compound	symmetry	method	formation energy from the elements [eV/atom]	experiment
ThOTe	P4/nmm	r2SCAN+rVV10	-2.93	-
SnHPO₃	Cc	r²SCAN	-1.63	-
LaTh₃CN₃	Pm3̄m	HSE	-1.28	-
Sc₆Ti₆ON₁₀	C2/m	r²SCAN	-2.13	-
Ti7Si3N9	P3m1	r²SCAN	-1.59	-
MgNb₂O₆	P3̄1m	HSE	-2.73	MgNb2O6 (Pbcn): formation enthalpy = -2576 kJ/mol (powder, DSC heat of reaction of MgO with Nb2O5)
cubic PrAlO₃	-	r²SCAN	-3.54	-
Sc₃Hf₃Hg₂PbB₈N	P3m1	r²SCAN	-0.91	-